intermetallic YPd [Cmcm]
functional: r2SCAN+SOC
volume: 22.3 Å³/atom

B2NP [R3m], +1.5% biaxial strain in the (0001) plane, other dimensions held
functional: GGA-PBEsol
calculated band gap: 0.28 eV

intermetallic Sc₂Cu₃Zn [P3̄m1]
functional: GGA-PBEsol
remark: without LO-TO splitting
highest zone-center phonon: 254 cm-1

Rb₂HfCl₂Br₄ [C2/m]
functional: GGA-PBEsol
remark: doubtful
electron effective mass: 1.35 m_e

rock-salt scandium monoselenide, under biaxial strain of +1% in the (001) plane
functional: GGA-PBEsol
density of states within about 0.2 eV of the Fermi level: 0.609 states/eV per atom
mean Fermi velocity: 6.530 10⁵ m/s
energy relative to the unstrained cell: 2.967 meV/atom
mean in-plane stress, positive in tension: 2.319 GPa

aluminium arsenide [P4₂/mnm], -1.2% axial strain in the [110] direction
functional: optPBE-vdW
calculated smallest direct gap: 1.528 eV
experiment: unstrained AlAs (F-43m): smallest direct gap 3.1 eV (0 K, at zone centre)

BSiGeP [Cc]
functional: HSE12
volume: 15.8 Å³/atom

Ge₇Si₃ [R3m]
functional: GFN1-xTB (tight binding)
volume: 23.6 Å³/atom

ZrNbSe4 [I-4m2], -1.5% uniaxial strain along [001]
functional: r²SCAN
remark: doubtful
Drude plasma energy (along c): 1.788 eV

intermetallic Pd₂In₃ [P3̄m1], -2% axial strain in the [112̄0] direction
functional: HSE
remark: doubtful
energy relative to the unstrained cell: 2.603 meV/atom

intermetallic Zr₃CoZn₂ [P4/mmm]
functional: r²SCAN
remark: not the ground state; doubtful
lowest optical phonon at the zone centre (negative if imaginary): 67.58 cm⁻¹

zirconium titanium silicide ZrTiSi [I4/mmm], +2.4% biaxial strain parallel to (001), zero out-of-plane strain
functional: HSE
calculated band gap: 0.00 eV

aluminum indium nitride AlInN₂ [Pmn2₁]
functional: r²SCAN
volume: 12.7 Å³/atom

TiAs2S6 [R3], +1.5% biaxial strain in the (0001) plane, other dimensions held
functional: HSE06+D3
lowest optical phonon at the zone centre (negative if imaginary): 96.12 cm⁻¹

potassium copper telluride KCuTe [P6₃/mmc]
functional: GGA-PBEsol
lattice constant a: 4.399 Å
density: 4.556 g/cm³
mean distance to the nearest neighbour: 2.882 Å
experiment: a = 4.46 Å

KSbTe₂ [R3̄m]
functional: GGA-PBEsol
electron effective mass: 0.14 m_e